Computed values

## chalcopyrite CuInS2 in No. 122, Ga atom occupying an In lattice site, 10% Ga
HISS results
computed widest gap near the Fermi level: 2.006 eV
computed gap between filled and empty levels: 2.006 eV
measured: undoped CuInS2 (chalcopyrite, I-42d): band gap 1.5 eV (298 K)

## AlCrLa3S7 in No. 173
HSE06 results
remark: doubtful
computed widest gap near the Fermi level: 1.805 eV

## In4PAs3 in Pm, Se substituting for P, 1 in 4
HSE06 results
computed widest gap near the Fermi level: 0.457 eV
computed gap between filled and empty levels: 0.000 eV

## O12Si3WZn3 in No. 146
SCAN0 results
computed widest gap near the Fermi level: 6.441 eV
computed gap between filled and empty levels: 6.441 eV

## Pb2SSnTe2 in No. 156, Sb atom occupying a Pb lattice site (next to 6 Te), 1 in 8
vdW-DF2 results
computed widest gap near the Fermi level: 0.563 eV
computed gap between filled and empty levels: 0.000 eV

## Ag2Cr2O7 in No. 2
SOGGA11 results
computed widest gap near the Fermi level: 1.380 eV
computed gap between filled and empty levels: 1.380 eV

## ordered Ga0.5Al0.5P0.25As0.75 in No. 8, Se atom occupying an As lattice site (site 4 of 4), 1 in 12
HSE06 results
computed widest gap near the Fermi level: 1.888 eV
computed gap between filled and empty levels: 0.000 eV

## Br2ITi in No. 38, neutral Br vacancy (site 2 of 3), 32-atom cell
r2SCAN+D3(BJ) results
computed widest gap near the Fermi level: 0.438 eV
computed gap between filled and empty levels: 0.000 eV

## ordered Sc0.125In0.875N in No. 12, O atom occupying a N lattice site (site 1 of 4), 1 in 16
HSE06 results
computed widest gap near the Fermi level: 0.951 eV
computed gap between filled and empty levels: 0.000 eV

## AsBa2GaSn in No. 2, neutral Sn-on-As antisite defect, 30-atom cell
LC-ωPBE results
remark: doubtful
computed widest gap near the Fermi level: 4.233 eV
computed gap between filled and empty levels: 4.233 eV

## Mg3MnN3 in Cmcm
LDA results
computed widest gap near the Fermi level: 0.319 eV
computed gap between filled and empty levels: 0.319 eV

## Ba2MgB2O6 in R-3m, Cd substituting for B, 1 in 8
optB86b-vdW results
computed widest gap near the Fermi level: 3.610 eV
computed gap between filled and empty levels: 0.000 eV

## Ga2MgTe4 in No. 166
r²SCAN results
computed widest gap near the Fermi level: 0.299 eV
computed gap between filled and empty levels: 0.299 eV

## ordered Sn0.875Ge0.125O in No. 99
rev-vdW-DF2 results
computed widest gap near the Fermi level: 0.357 eV
computed gap between filled and empty levels: 0.357 eV

## Ba2LaRuO6 in R-3
HSE12s results
remark: not the ground state
computed widest gap near the Fermi level: 2.827 eV
computed gap between filled and empty levels: 2.827 eV
largest spin moment on one atom: 2.004 μB
measured: Ba2LaRuO6 (P-1): ordered moment 1.96 μB (powder, for Ru, neutron diffraction)

## Cs2LuAgCl6 in Fm-3m, neutral Cs vacancy, 40-atom cell
r2SCAN+D3(BJ) results
computed widest gap near the Fermi level: 4.358 eV
computed gap between filled and empty levels: 0.000 eV